## YLuAl2O6 [P-3m1, #164]
MACE-MPA-0+D3(BJ) (machine-learned potential) results
elastic tensor component C44: 142.9 GPa
Poisson's ratio (Voigt–Reuss–Hill average): 0.292
longitudinal acoustic velocity (polycrystalline average): 7.000 km s⁻¹
transverse wave speed cT in a polycrystalline solid: 3.796 km s⁻¹
θD from elastic constants: 558.5 K

## V3C2F [P-4m2]
r2SCAN results
D(E) averaged from about 0.2 eV below to about 0.2 eV above EF: 0.556 states/eV per atom
spin polarization near EF: 6.43 %
maximum local spin moment: 1.267 μB

## CrMoN2 [P-3m1]
PBE results
remark: doubtful
formation enthalpy: -0.45 eV per atom

## rutile TiO2 [P42/mnm]
LDA results
theoretical Eg: 1.85 eV
expt.: band gap = 3.03 eV (rutile)

## Na2BaMgPNO8 [P3], +3.6% uniaxial strain along [11-20]
PET-OMAD-S (machine-learned potential) results
energy relative to the unstrained structure: 5.244 meV atom⁻¹
applied uniaxial stress (σ > 0 for tension): 3.937 GPa

## In6Te3SeS2, two-dimensional crystal
PBEsol results
remark: doubtful
electron affinity (EA): 4.16 eV

## KInSe2 [I-42d, #122], +2% (001) biaxial strain
PBEsol+D3(BJ) results
electron band mass: 0.26 m0

## NaBiZr2O6 [Fm-3m]
MACE-MPA-0 (machine-learned potential) results
softest optical mode frequency at q = 0 (negative if unstable): -274.3 cm-1

## ordered In0.8Ga0.2As [Imm2, #44]
PET-OMAD-S (machine-learned potential) results
mean atomic volume: 27.1 Å3/atom

## NaZn2 [P6/mmm, #191]
revPBE results
elastic tensor component C13: 25.27 GPa
elastic tensor component C33: 45.15 GPa
elastic tensor component C44: 22.46 GPa
Poisson's ratio (Voigt–Reuss–Hill average): 0.237
longitudinal acoustic velocity (polycrystalline average): 3.963 km s⁻¹
transverse wave speed cT in a polycrystalline solid: 2.326 km s⁻¹

## Pt4Au3 [R3m]
PBE results
D(E) averaged from about 0.2 eV below to about 0.2 eV above EF: 0.930 states/eV per atom

## B1 MgTe
GW (G0W0@PBEsol) results
theoretical Eg (direct): 3.197 eV
expt.: MgTe (F-43m): band gap = 3.5 eV (quoted in the Experimental column of Table 1)

## ZrWN2 [P-3m1, #164]
MACE-MPA-0 (machine-learned potential) results
remark: without LO-TO splitting
highest optical phonon frequency at Γ: 450 cm-1

## TaNbC2 [P4/mmm], +1.5% uniaxial strain along [110]
r2SCAN results
D(E) averaged from about 0.2 eV below to about 0.2 eV above EF: 0.326 states/eV per atom
mean carrier speed at the Fermi energy: 8.914 10⁵ m/s
energy relative to the unstrained structure: 3.885 meV atom⁻¹
applied uniaxial stress (σ > 0 for tension): 7.914 GPa

## Rb2FeSe2O6 [R-3m, #166]
PBE+U results
unit-cell parameter a: 5.723 Å
c lattice constant: 19.73 Å

## BiLuAl2O6 [I-42m, #121], pressurized to 4 GPa
LAK results
electron band mass: 0.33 m0